Calculated properties

A Na substitutional on Sr in AlGa2Pt4Sr in R-3m, No. 166 (1 in 4) was studied in r2SCAN, where its substitution energy equals 1.91 eV.
WZrMn2O8 in Cmmm, No. 65 was studied in SevenNet-0 (machine-learned potential) (remark: not the ground state), where its volume equals 12.1 Å³/atom.
Within r²SCAN+SOC, the (100) RuWV4 surface in Cmmm, No. 65 (10.5 Å film) is found to have a surface energy of 3.10 J/m2.
Within PBEsol, a Te substitutional on Se in Na2H4NiSe2O10 in P-1, No. 2 (1 in 4) (remark: doubtful: the cell isn't fully relaxed) is found to have a net spin moment of the cell of 4 μB and a largest spin moment on one atom of 1.587 μB.
MoGeO4 in I41md, No. 109 was studied in PET-OMat-S (machine-learned potential), where its elastic constant C44 equals 87.42 GPa, its Poisson's ratio (Hill average) equals 0.291, its longitudinal speed of sound in a polycrystal equals 7.580 km/s, its transverse speed of sound in a polycrystal equals 4.112 km/s and its elastic Debye temperature equals 616.8 K.
Within MACE-MPA-0 (machine-learned potential), Cu2TlKCl4 in I222, No. 23 is found to have an energy of formation of -1.07 eV/atom.
HfWS4 in C2/m, No. 12 was studied in r²SCAN+rVV10, where its density of states within about 0.4 eV of the Fermi level equals 0.479 states/eV per atom, its shear modulus (Hill average) equals 31.80 GPa, its Young's modulus (Hill average) equals 77.08 GPa and its Poisson's ratio (Hill average) equals 0.212.
Within r2SCAN, ordered Ba0.5Ca0.5Mn2Bi2 in Pm, No. 6 (remark: not the ground state) is found to have a net moment of 1.70 μB/atom.
CaSbO4 in P-1, No. 2 was studied in MACE-MPA-0 (machine-learned potential) (remark: without LO-TO splitting), where its top optical phonon equals 887 cm-1.
GaRaAs in P3m1, No. 156 was studied in HSE06, where its volume equals 30.5 Å³/atom.
A neutral Sc-site vacancy (site 3 of 5) in ordered Sc3Ga0.25Al0.75 in P4/mmm, No. 123 (32-atom cell, from the pure elements) was studied in PET-MAD-S 1.6 (machine-learned potential), where its defect formation energy equals 1.71 eV.
Within r2SCAN, a Pt substitutional on Co in Al5Co2Hf in I4/mmm, No. 139 (1 in 8) is found to have a density of states within about 0.4 eV of the Fermi level of 0.378 states/eV per atom.
A neutral Ba-site vacancy in Ga5InSr3Ba2 in P-6m2, No. 187 (33-atom cell) was studied in HSE12s, where its density of states within about 0.4 eV of the Fermi level equals 0.580 states/eV per atom.
Within PBEsol, an Au substitutional on Hg in ordered Mg0.5Cd0.25Hg0.25Se in I-42m, No. 121 (1 in 4) (remark: doubtful) is found to have a net spin moment of the cell of 0.333 μB and a largest spin moment on one atom of 0.081 μB.
Within MS-B86bl, a Mg substitutional on Al in purple plague (Al2Au) in Fm-3m, No. 225 (12.5% Mg) (remark: doubtful) is found to have a density of states within about 0.4 eV of the Fermi level of 0.368 states/eV per atom.
Within LDA, the (101) Zn2AgY3 surface in P4/mmm, No. 123 (10.1 Å film) is found to have a density of states within about 0.2 eV of the Fermi level of 0.995 states/eV per atom.
Within r2SCAN, a Bi substitutional on Ge (site 1 of 2) in YGe2NbO8 in I-4m2, No. 119 (1 in 6) (remark: doubtful) is found to have a substitution energy of 4.61 eV.
the (100) Nb2TaSi2 surface in P4/mbm, No. 127 (13.4 Å film) was studied in r²SCAN+SOC (remark: doubtful: it includes the strain energy of another functional's geometry), where its surface energy equals 2.59 J/m2.
the (100) Ga5Mn2 surface in P4/mbm, No. 127 (13.0 Å film) was studied in PBEsol, where its mean distance to the nearest neighbour equals 2.557 Å, its distance between the film's outermost nuclei equals 12.40 Å and its shortest distance between two atoms equals 2.507 Å.
A Se substitutional on Br (next to 2 Ge and 1 Mn) in Mn2GeBr6 in C2/m, No. 12 (1 in 24) was studied in PBE0-1/3, where its theoretical widest gap near the Fermi level equals 3.289 eV, its net spin moment of the cell equals 39 μB and its largest spin moment on one atom equals 4.595 μB.
Mn substituting for Cu in TiPt2Cu in P4/mmm (1 in 8) was studied in r²SCAN+rVV10, where its density of states within about 0.4 eV of the Fermi level equals 0.451 states/eV per atom, its spin polarisation near the Fermi level equals -8.71 %, its net spin moment of the cell equals 4.505 μB and its largest spin moment on one atom equals 4.152 μB.
Within r2SCAN, a Pb substitutional on Sn in SnCu2BaSe4 in Ama2, No. 40 (1 in 4) is found to have a theoretical widest gap near the Fermi level of 0.510 eV and a theoretical gap between filled and empty levels of 0.366 eV. Experimentally, undoped SnCu2BaSe4 (Ama2) has a band gap of 1.72 eV (powder).
Within PBEsol, Al8Au3CuCa in C2/m, No. 12 (remark: doubtful: the cell and its end members may not have kept one structure) is found to have an energy of mixing from CaCu4Al8 and CaAu4Al8 in the I4/mmm structure of -5.903 meV/atom.
Sn substituting for In (next to 2 As and 2 P) in In2Ga5P6As in P1 (1 in 4) was studied in r2SCAN (remark: doubtful), where its substitution energy equals 1.50 eV.
The (010) surface of CoAl2TeO8 in Cmmm (9.5 Å film) was studied in PBEsol, where its density of states within about 0.2 eV of the Fermi level equals 0.279 states/eV per atom, its spin polarisation near the Fermi level equals -98.69 % and its largest spin moment on one atom equals 0.799 μB.
Within EV93, a neutral P-on-Mn antisite defect in MnBaP2O7 in P-1, No. 2 (44-atom cell) is found to have a net spin moment of the cell of 16 μB and a largest spin moment on one atom of 4.554 μB.
Within r2SCAN, the (001) surface of WCr2 in I4/mmm (4.4 Å film) is found to have a surface energy of 2.52 J/m2.
Within HSE06, VNbSi in Pnma, No. 62 is found to have a theoretical band gap of 0.00 eV.
A neutral Sn-site vacancy (site 6 of 6) in ordered Sn0.6Ge0.4 in C2, No. 5 (30-atom cell) was studied in r2SCAN, where its density of states within about 0.4 eV of the Fermi level equals 0.258 states/eV per atom.
Within PBEsol, a Bi substitutional on Re in a sheet of ReZrS4 (1 in 6) is found to have an ionization energy of 5.80 eV.
A Zn substitutional on In (next to 6 Ag and 2 In) in In3Ag8Sr3 in C2/m, No. 12 (1 in 6) was studied in r2SCAN, where its lattice constant a equals 10.94 Å, its lattice constant b equals 14.05 Å, its lattice constant c equals 4.783 Å, its mean distance from the doped site to its 8 nearest neighbours equals 2.967 Å and its change in volume per atom equals -1.296 %.
A Se substitutional on As (site 2 of 3) in ordered InAs0.875Sb0.125 in R3, No. 146 (1 in 14) was studied in LDA (remark: doubtful: it includes the strain energy of another functional's geometry), where its substitution energy equals -0.23 eV.